First-principles data

Within r2SCAN, Ni5Ge (space group Cmmm) is found to have a volume of 10.9 Å³/atom.
Within r2SCAN+rVV10, Cr_Ta (q = 0) (site 1 of 3) in CrTa₂C₃ (space group P3̄m1) (relative to the pure elements, supercell of 48 atoms) (remark: doubtful: it includes the strain energy of another functional's geometry) is found to have a formation energy of 1.82 eV.
Within PET-OMat-S (machine-learned potential), BaAgBi (space group P-6m2) is found to have a formation energy of -0.60 eV/atom.
The (100) surface of AlZn₂Ti₅ (space group I4/mmm) (t_film = 9.9 Å) was studied in BEEF-vdW, where its work function equals 4.07 eV.
Within LDA, the (100) surface of Cu₄Ag₅ (space group Fmm2) (t_film = 7.8 Å) is found to have a work function of 4.48 eV.
Within LDA, hexagonal diamond Si is found to have a theoretical widest gap near the Fermi level of 0.318 eV and a theoretical gap between filled and empty levels of 0.318 eV. Measurements on it find a band gap of 1.2 eV (4-layer polytype, optical transmission).
Within PBEsol, Pd4Cd5 (space group I4/mmm) is found to have a density of states within about 0.4 eV of the Fermi level of 0.344 states/eV per atom.
Cd2SiGeP3As (space group P1) was studied in HSE06, where its theoretical band gap equals 1.95 eV.
The (101̄1) surface of In₆Ag₇ (space group R3̄m) (t_film = 14.4 Å) was studied in MACE-MPA-0 (machine-learned potential), where its surface energy equals 0.50 J/m2.
AuZrGe₂ (space group P4/nmm) was studied in HSE06 (remark: doubtful: it includes the strain energy of another functional's geometry), where its formation energy equals -0.46 eV/atom.
AlInBeSe₄ (space group I4̄) was studied in r2SCAN, where its lattice constant a equals 5.629 Å and its lattice constant c equals 10.72 Å.
Cᵢ (q = 0) in Rh₆HfSb (space group P4/mmm) (relative to the pure elements, supercell of 32 atoms) was studied in r2SCAN, where its formation energy equals -0.08 eV.
The (010) surface of GaCrAg₂F₈ (space group Cmmm) (t_film = 11.4 Å) was studied in PBEsol, where its ionization potential equals 6.03 eV.
Within r2SCAN, the (001) surface of Al₂O₃ (space group P2₁/c) (t_film = 10.1 Å) is found to have a theoretical smallest direct gap of 3.540 eV. Experimentally, bulk Al2O3 (sapphire, R-3c) has a band gap of 8.86 eV (perpendicular orientation).
Within r2SCAN, the (101̄0) surface of Pd₆SiSb₂ (space group P6̄2m) (t_film = 6.0 Å) is found to have a mean distance to the nearest neighbour of 2.532 Å, a distance between the film's outermost nuclei of 4.136 Å and a shortest distance between two atoms of 2.430 Å.
The (110) surface of Ni₃Fe₂Mn₅ (space group P4/mmm) (t_film = 8.1 Å) was studied in PET-OMat-S (machine-learned potential), where its surface energy equals 1.98 J/m2.
Within r2SCAN+rVV10, the (100) surface of CaGeO3 perovskite (space group Pnma) (5.3 Å film) is found to have an electron affinity of 2.46 eV.
Within LDA, the (001) surface of Al₃Y₂Si₂ (space group C2/m) (t_film = 6.4 Å) (remark: doubtful: it includes the strain energy of another functional's geometry) is found to have a surface energy of 1.56 J/m2.
Within LDA, the (001) surface of AgMgF₄ (space group P2₁/c) (t_film = 10.8 Å) is found to have a density of states within about 0.2 eV of the Fermi level of 0.663 states/eV per atom.
Ta_Zr (q = 0) in TaZrSeTe₃ (space group P3m1) (24-site supercell) was studied in r2SCAN+D3(BJ), where its mean outward shift of the defect site's first shell of neighbours equals -0.066 Å and its largest shift of a host atom equals 0.093 Å.
A (010) thin film of InPt₅ (~8 Å thick ({110} of the parent cubic lattice), outermost Pt replaced by Rh) was studied in HSE06 (remark: doubtful), where its magnetic moment equals 0.53 μB/atom.
Within PBEsol+SOC, a (010) thin film of Ga₂PtCa (thickness ≈ 10 Å) is found to have a work function of 2.84 eV.
Within SCAN, Sb_Ge in AlYGeO₅ (space group Pbam) (on 1 of 4 sublattice sites) is found to have a net spin moment of the cell of 1 μB and a largest spin moment on one atom of 0.256 μB.
Within HSE06, a (110) thin film of TlSr (~8 Å thick, outermost Sr replaced by Ba) (remark: doubtful) is found to have a density of states within about 0.2 eV of the Fermi level of 0.418 states/eV per atom.
LaOH (space group F-43m) was studied in HSE06, where its volume equals 15.1 Å³/atom.
The (101) surface of In₄CuAu (space group P4/mmm) (t_film = 11.1 Å) was studied in r2SCAN+D4, where its work function equals 4.18 eV.
Within HSE06, the (110) surface of CrV₃ (space group P4/mmm) (t_film = 8.2 Å) is found to have a theoretical band gap of 0.00 eV.
Sn_Ga (6-fold site) in Ga₉Cu₂Y₃ (space group C2/m) (on 1 of 18 sublattice sites) was studied in r2SCAN+D3(BJ)-ATM, where its density of states within about 0.4 eV of the Fermi level equals 0.289 states/eV per atom.
Au₈SiGeO₈ (space group P4̄) was studied in r2SCAN, where its transverse speed of sound in a polycrystal equals 1.071 km/s.
Hf₄CaS₈ (space group R3̄m) was studied in PBEsol, where its lattice constant a equals 7.120 Å and its lattice constant c equals 19.83 Å.
Sn4Cd4S4Te3Se (space group Fmm2) was studied in MACE-MPA-0 (machine-learned potential), where its formation energy equals -0.38 eV/atom.
V_N (q = 0) (site 8 of 8) in ZnN₆ (space group C2) (42-atom supercell, Zn-rich conditions) was studied in SevenNet-l3i5 (machine-learned potential), where its formation energy equals -0.94 eV.